We ran r2SCAN0 on cubic thallium manganese trichloride and found that its B_0 is 39 GPa.
We ran HSE06+D3 on rock-salt europium monoselenide (Fm-3m) and found that its computed bandgap energy is 0.6 eV. Measurements on EuSe (Fm-3m) find a band gap of 1.8 eV (298 K).
When GdPd (Cmcm) is calculated with AM05 (remark: in its own antiferromagnetic order), the magnetization M is 0.0 μB/atom.
We ran revPBE+D3 on YbAgGe (P-62m) and found that its atomic volume is 20 Å^3/atom. When it is measured, the volume is 19.81 Å³/atom (diffraction).
When mullite-type Bi2Fe4O9 is calculated with B3LYP, the spin magnetic moment μ_S on the iron atom is 3.93 μ_B and the spin magnetic moment μ_S on the oxygen atom is 0.20 μ_B. In experiments on it, the ordered moment is 3.52 μB (single crystal, for Fe, 15 K, single-crystal neutron diffraction).
We ran mTASK on Na3Sn2ClF6 (R-3c) (on the r2SCAN structure) and found that its computed bandgap energy is 5.0 eV. Experimentally, it has an optical gap of 3.88 eV (UV-vis-NIR diffuse reflectance edge).
We ran HSEsol on β-triniobium octabromide and found that its computed minimum direct energy gap is 1.18 eV. Measurements on it find an optical gap of 0.37 eV (layer-dimerized low-temperature phase, single crystal, FTIR transmission spectroscopy).
We ran PBE on Tl2TeI6 (P2_1/c) and found that its computed bandgap energy is 1.7 eV. Measurements on Tl2TeI6 (P21/c) find an optical gap of 1.47 eV (optical).
We ran r2SCAN on Zr5Ge3 (P6_3/mcm) and found that its atomic volume is 20 Å^3/atom.
We ran r2SCAN on D023 zirconium trialuminide and found that its atomization energy per atom is 4.64 eV per atom.
We ran PBE+D3 on Ba2BiInS5 (Cmc2_1) and found that its formation energy is -1.4 eV per atom.
We ran r2SCAN on Cd12Ge17B8O58 (P-4) and found that its atomic volume is 11 Å^3/atom. Experimentally, it has a volume of 11.02 Å³/atom (293 K, diffraction).